First-principles data

According to DFT-PBEsol, a V$_\text{Mg}$ (q = 0) center (site 2 of 2) in MgZn$_{2}$O$_{3}$ [Cm] (36-atom cell, from the pure elements) has a defect formation enthalpy ΔH$_{f}$ of 8.33 eV.
According to DFT-PBE, Si substituting for Sb in Al4SbP3 [P-43m] (1 in 4) has a calculated largest spacing between adjacent energy levels near the Fermi level of 0.604 eV and a calculated energy gap between occupied and unoccupied states of 0.000 eV.
According to PBE+D3, ordered InAl$_{0.5}$Ga$_{0.5}$S$_{3}$ [R3] has a directionally averaged hole effective mass (harmonic mean) of 0.664 m0, a shear modulus (VRH average) of 26.07 GPa, a VRH-averaged elastic modulus E of 70.58 GPa, a highest Gamma-point phonon wavenumber of the calculated cell of 360.7 cm^-1, a ν$_{H}$ of 0.353 and a longitudinal sound velocity v$_{l}$ (polycrystalline) of 5.168 km/s.
At the DFT (LDA) level, Fe$_{3}$Co$_{2}$Pt(110) [P4/mmm] (7.8 Å film) shows a net magnetic moment μ of 2.05 μ_B/atom.
At the HSE06@PBE level, potassium aluminum tetrafluoride(100) [I-4m2] (11.0 Å film) shows a calculated direct band gap of 8.366 eV.
According to PET-OMat-S (machine-learned potential), ordered Cd$_{0.2}$Zn$_{0.8}$S$_{0.6}$Se$_{0.4}$ [Cm] has a volume per atom of 22.7 A^3/atom.
According to HSEsol, a sheet of PtS2 [P-3m1] (4 layers) has a calculated direct band gap of 1.581 eV.
At the DFT-PBEsol level, the (010) surface of Ta3Nb2C5 [Immm] (8.9 Å film) shows a mean nearest-neighbour (NN) spacing of 2.126 angstrom, a separation of the film's two opposite outermost atomic planes of 6.764 angstrom and a minimum interatomic distance of 2.036 angstrom.
According to PBE+D3, ordered SnS$_{1.5}$Te$_{0.5}$ [P3m1] has a density of electronic states g(E) within roughly 0.4 eV on either side of the Fermi level of 0.258 states/eV per atom.
According to PBE+D3(BJ), a V$_\text{S}$ (q = 0) center in MoSSe [P6$_{3}$mc] (24-atom cell) has an average displacement of first-nearest-neighbor atoms away from the defect site of -0.028 angstrom and a largest host-atom relaxation distance of 0.036 angstrom.
According to SCAN, Hf3CN2 [Immm] has a density of electronic states g(E) within roughly 0.4 eV on either side of the Fermi level of 0.237 states/eV per atom.
According to DFT-PBEsol, CaMnBi$_{2}$(100) [P4/nmm] (6.8 Å film) (remark: not the ground state) has an E$_{vac}$ − E$_{F}$ of 3.68 eV.
At the DFT-HSE06 level, Sn$_{3}$Si$_{8}$Ge [P31m] shows a calculated electronic band gap of 0.39 eV.
At the DFT-PBEsol level, Al$_{4}$BSb$_{5}$ [Imm2] (remark: doubtful) shows an electron band mass of 0.15 m0.
At the DFT (LDA) level, titanium(II) sulfide [P-6m2] shows a volume per atom of 14.0 A^3/atom. As measured, TiS (R-3m) has a volume of 14.86 Å³/atom (diffraction).
According to DFT-PBEsol, Si$_{2}$CGe(100) [Pmn2$_{1}$] (10.0 Å film) (remark: doubtful: it includes the strain energy of another functional's geometry) has a surface energy per unit area of 0.72 J/m^2.
At the GFN1-xTB (tight binding) level, a V$_\text{Pt}$ (q = 0) center (site 1 of 3) in ordered PtS$_{0.5}$Se$_{1.5}$ [P-3m1] (36-atom cell) shows a density of electronic states g(E) within roughly 0.4 eV on either side of the Fermi level of 0.386 states/eV per atom.
At the DFT (LDA) level, a Bi$_\text{Si}$ center in willemite-II silicon nitride (1 in 12) (remark: doubtful: the moment doesn't fit the electron count, so bands are partly filled on this k-mesh) shows a calculated largest spacing between adjacent energy levels near the Fermi level of 1.548 eV and a calculated energy gap between occupied and unoccupied states of 0.000 eV. As measured, undoped Si3N4 (amorphous) has a band gap of 5.0 eV (approximate value).
At the DFT (LDA) level, cubic barium chloride shows a volume per atom of 30.3 A^3/atom. In experiments on it, the volume is 32.95 Å³/atom (diffraction).
According to DFT-PBEsol, the (100) surface plane of titania(B) [C2/m] (11.7 Å film) has a CBM depth below vacuum of 4.73 eV. Measurements on TiO2 (rutile, P42/mnm) find an electron affinity of 4 eV (single crystal, vacuum-reduced n-type, derived using Au work function 4.9 eV, Au Schottky barrier height).
At the HSE06@PBE level, ordered Ga$_{0.5}$Al$_{0.5}$N(11-20) [P3m1] (6.3 Å film) shows an ionization potential of 6.74 eV.
At the HSE06@PBE level, AlBN$_{2}$(11-20) [R3m] (7.1 Å film) shows a calculated electronic band gap of 3.36 eV.
At the DFT (LDA) level, the (001) surface of Mg2LaNi [Cmcm] (12.4 Å film) (remark: doubtful: it includes the strain energy of another functional's geometry) shows a surface energy per unit area of 1.06 J/m^2.
At the DFT-PBE level, FeB-type titanium monosilicide(100) (16.3 Å film) shows a density of electronic states g(E) within roughly 0.2 eV on either side of the Fermi level of 0.515 states/eV per atom.